Calculated properties

Q: What does HSE06+D3(BJ) give for C10H6N4O4 [Fmmm] (at 0.5 GPa)?
A: The volume is 9.4 Å³ per atom.
Experimentally, C10H6N4O4 (Fmmm) at ambient pressure has a volume of 9.86 Å³/atom (293 K, diffraction).

Task: estimate the MACE-MPA-0 (machine-learned potential) result for FeMn6Pd [Pmm2].
Answer: energy of formation 0.06 eV per atom

Q: What does DFT (r2SCAN) give for Hf2OBr5 [I4/mmm]?
A: The density of states within about 0.2 eV of the Fermi level is 0.339 states/eV per atom.

Q: What does rSCAN give for scheelite-type potassium tetraoxotechnetate(VII)?
A: The theoretical band gap is 3.72 eV.

Task: estimate the rev-vdW-DF2 result for SeS [P1] (at 1.5 GPa) (remark: doubtful: it relaxed to a cell whose proportions differ from the given one's by over 8%).
Answer: mean electron mass 0.20 electron masses

Task: estimate the DFT (PBEsol) result for HfV2N3 (hafnium vanadium nitride) [P21/m].
Answer: energy of formation -1.38 eV per atom

Q: What does AM05 give for YFe4Cu3O12 (yttrium iron copper oxide) [Im-3] (spins up-up-down-down) (remark: doubtful)?
A: The energy relative to the parallel start is 57.80 meV per Fe atom.

Q: What does r2SCAN+rVV10 give for GaAl5SbAs5 [Pmm2] (remark: doubtful: it includes the strain energy of another functional's geometry)?
A: The energy of formation is -0.51 eV per atom.

Q: What does HISS give for C16H2Br2F10N4 [P-1] (at 2 GPa) (remark: doubtful)?
A: The mean electron mass is 4.74 electron masses.

Task: estimate the HSE06+D3(BJ) result for PtN2O2 [R-3m] (-1.2% uniaxial strain along [1-100]).
Answer: theoretical smallest direct gap 3.888 eV and median energy of the optical transitions 7.288 eV

Q: What does optPBE-vdW give for Ca4Ir2Pt2AlGa [C2]?
A: The theoretical band gap is 0.00 eV.

Task: estimate the hybrid DFT (HSE06) result for Cs2NaMnH6 (cesium sodium manganese hydride) [P-3m1].
Answer: theoretical band gap 2.52 eV

Task: estimate the PET-OMat-S (machine-learned potential) result for intermetallic CaAg5AlGa [Cmcm] (remark: without LO-TO splitting).
Answer: top optical phonon 227 cm⁻¹

Q: What does DFT (PBEsol) give for PbMn2Cl6 (lead manganese chloride) [P-31m]?
A: The mean electron mass is 1.22 electron masses.

Q: What does DFT (r2SCAN) give for NiMn2TiO6 (nickel manganese titanium oxide) [R3]?
A: The mean electron mass is 3.12 electron masses.

Task: estimate the hybrid DFT (HSE06) result for VMo5Sn2 [P-4m2].
Answer: theoretical band gap 0.00 eV

Q: What does DFT (PBEsol) give for FeZnGe2O6 [R3]?
A: The volume is 10.0 Å³ per atom.

Task: estimate the DFT (PBEsol) result for tetragonal BaTiO3 [P4mm] (+2.4% uniaxial strain along [110]).
Answer: theoretical smallest direct gap 1.955 eV
As measured, unstrained BaTiO3 (P4mm) has a smallest direct gap of 3.05 eV (298 K, optical absorption).

Task: estimate the DFT (PBEsol) result for CuIn2SbSe2 [I-4m2].
Answer: theoretical band gap 0.00 eV

Task: estimate the PET-OMat-S (machine-learned potential) result for UNiP2 (uranium nickel phosphide) [P4/nmm] (+1.5% biaxial strain in the (001) plane).
Answer: volume 16.0 Å³ per atom

Task: estimate the DFT (r2SCAN) result for Si3Ge6C [R3m] (-2% uniaxial strain along [0001]).
Answer: mean transverse strain 0.357 %

Q: What does hybrid DFT (HSE06) give for Ga2SeS [P2/m] (-0.5% uniaxial strain along [010])?
A: The theoretical smallest direct gap is 2.597 eV.

Task: estimate the hybrid DFT (HSE06) result for ReSTe [F-43m] (-3% uniaxial strain along [110]).
Answer: theoretical band gap 0.27 eV

Task: estimate the DFT (r2SCAN) result for an isolated sheet of Ge2Bi2Se5 (+1% biaxial strain in its plane).
Answer: hole mass (harmonic mean over directions) 1.022 m_e, energy relative to the unstrained cell 1.374 meV/atom and mean in-plane stress, positive in tension 1.574 N/m

Task: estimate the r2SCAN+D3(BJ) result for TaWMo2Se8 [Imm2].
Answer: energy of formation -0.75 eV per atom

Q: What does r2SCAN+rVV10 give for MoTi2S4Se2 [P-3m1]?
A: The energy of formation is -1.19 eV per atom.

Task: estimate the DFT (PBEsol) result for intermetallic Sc4PtCo2Ga [R-3m].
Answer: net moment 0.16 μB per atom

Q: What does DFT (PBEsol) give for Mn3Si (trimanganese silicide) [Pm-3n] (on the lattice of Mo3Si)?
A: The density of states within about 0.2 eV of the Fermi level is 1.975 states/eV per atom, the spin polarisation near the Fermi level is 3.68 % and the largest spin moment on one atom is 2.455 μB.
As measured, unstrained Mn3Si (Fm-3m) has an ordered moment of 0.19 μB (single crystal, for Mn, single-crystal neutron diffraction).

Q: What does M06-SX give for BiO2 [P42/mnm] (started as rutile)?
A: The theoretical band gap is 0.00 eV.
In the lab, BiO2 (C2/c) shows an optical gap of 2.0 eV (at an unstated temperature).

Task: estimate the r2SCAN-L result for intermetallic Mg2RuCu [P4/mmm] (+2% biaxial strain in the (110) plane).
Answer: volume 15.3 Å³ per atom

Q: What does vdW-DF-cx give for HgZnSn2Sb4 (mercury zinc tin antimonide) [Aem2] (remark: doubtful: it includes the strain energy of another functional's geometry)?
A: The energy of formation is 0.07 eV per atom.

Q: What does MACE-MPA-0 (machine-learned potential) give for intermetallic Ir5Pt [P4/mmm]?
A: The energy of formation is 0.02 eV per atom.